neptunium dodecaboride (NpB12) (space group Fm-3m, no. 225); r2SCAN meta-GGA; largest atomic moment 3.06 μB; magnetisation 0.40 T; size of the spin polarisation at Fermi level 57 %
NaIrTe4 (space group P2_1/c, no. 14); r2SCAN meta-GGA; net moment 0.0 μB per atom
LaIr2AlSi (space group P4/nmm, no. 129); GGA-PBE; volume 18 Å³ per atom
Li3Sc3Ni2Sn3 (space group Imm2, no. 44); r2SCAN meta-GGA; density 5.59 g/cm³; cohesive energy 3.80 eV/atom; states at Fermi level 0.187 per eV per atom
La2MoO6 (space group C2, no. 5); HSE06 hybrid DFT; energy of formation -2.9 eV per atom
BaLa4Ir2Sn (space group I4/mcm, no. 140); GGA-PBE; volume 30 Å³ per atom
Cs2HgNiCl6 (space group I4/mmm, no. 139); r2SCAN+rVV10; energy of formation -1.5 eV per atom
strontium zincate (SrZnO2) (space group Pnma, no. 62); r2SCANh; computed band gap 3.7 eV [expt.: SrZnO2 (Pnma): band gap = 3.95 eV (nanostructure, optical absorption edge)]